At the vdW-DF3-opt2 level, AuLaSb₂ (P4/nmm) shows a volume of 25.9 Å³ per atom. As measured, it has a volume of 25.66 Å³/atom (diffraction). According to optB86b-vdW, Ba4Cu3Ge20 (Pm-3n) has a volume of 22.7 Å³ per atom. In experiments on it, the volume is 22.53 Å³/atom (diffraction). According to PBE0, Ga₃Sc₅ (P6₃/mcm) has a volume of 21.1 Å³ per atom. At the r2SCAN level, B₆LaNi₁₂ (Cmc2₁) shows a volume of 10.2 Å³ per atom. Experimentally, it has a volume of 10.37 Å³/atom (diffraction). At the PBE level, B19 TiPt (Pmma) shows a volume of 15.7 Å³ per atom. As measured, TiPt (Pm-3m) has a volume of 16.26 Å³/atom (diffraction). According to r2SCAN+D4, zircon-type holmium orthovanadate has a volume of 13.0 Å³ per atom. When HoVO4 (I41/amd) is measured, the volume is 13.30 Å³/atom (diffraction). According to revPBE, potassium disilicate (K₂Si₂O₅) (Cc) (remark: it relaxed far from the starting structure) has a volume of 16.8 Å³ per atom. Experimentally, K2Si2O5 (Cc) has a volume of 15.15 Å³/atom (150 K, diffraction). At the r2SCAN level, Th7Rh3 (P63mc) shows a volume of 27.3 Å³ per atom. Measurements on it find a volume of 27.40 Å³/atom (diffraction).